indium gallium oxide InGaO<sub>3</sub> in Cm | PET-OMat-S (machine-learned potential) | volume: 12.8 Å³ per atom [experiment: InGaO3 (P63/mmc): volume 11.42 Å³/atom (diffraction)]